Formula & Symmetry & Theory & Result & measured \\
\hline
monoclinic K$_3$GdF$_6$ & P2$_1$/c & r2SCAN & theoretical band gap 6.32 eV & - \\
orthorhombic Li$_2$PbO$_2$ & Pmn2$_1$ & r2SCAN & formation energy per atom -1.65 eV/atom & - \\
tetragonal Mn$_2$NbSn & P4$_2$/mmc & r2SCAN & volume per atom 17.2 Å³ per atom & - \\
monoclinic PbThCl$_8$ & Cm & r²SCAN+rVV10 & volume per atom 34.5 Å³ per atom & - \\
tetragonal PaB$_4$ & P4/mbm & PBE & net magnetic moment μ 0.00 μB/atom & - \\
rhombohedral VO & R3m & r²SCAN+U & formation energy per atom -2.03 eV/atom & VO (cubic, Fm-3m): formation enthalpy = -432 kJ/mol \\
orthorhombic CuCl & Pnnm & r²SCAN+rVV10 & net magnetic moment μ 0.00 μB/atom & - \\
triclinic Zr$_3$N$_3$I$_2$Cl$_2$ & P1 & r²SCAN+rVV10 & theoretical band gap 0.96 eV & - \\
YTiO3 & R3c & r2SCAN & volume per atom 11.9 Å³ per atom & YTiO3 (Pnma): volume = 11.47 Å³/atom (127 K, diffraction) \\
orthorhombic TlV$_2$O$_4$(IO$_3$)$_3$ & Ima2 & r²SCAN+rVV10 & volume per atom 14.6 Å³ per atom & volume = 15.23 Å³/atom (293 K, diffraction) \\
trigonal BeAl$_2$O$_4$ & P$\bar{3}$m1 & HSE06 & theoretical band gap 8.41 eV & BeAl2O4 (Pnma): band gap = 9.0 eV (approximate value) \\
tetragonal K$_2$CN$_2$ & I4/mmm & r2SCAN & formation energy per atom -0.53 eV/atom & - \\
hexagonal ordered VSe$_{0.25}$S$_{1.75}$ & P6$_3$mc & r²SCAN+rVV10 & density 3.87 g/cm3; energy relative to competing phases 34 meV/atom; cohesive energy per atom 4.69 eV/atom & - \\
cubic Mn$_9$Fe$_4$Si$_3$ & P$\bar{4}$3m & r2SCAN & volume per atom 11.8 Å³ per atom & - \\
Si2H5Cl2 & P1 & r²SCAN+D4 & theoretical smallest direct gap 4.60 eV & - \\
tetragonal SrLaAsTe & P4/mmm & r²SCAN+rVV10 & formation energy per atom -1.82 eV/atom & - \\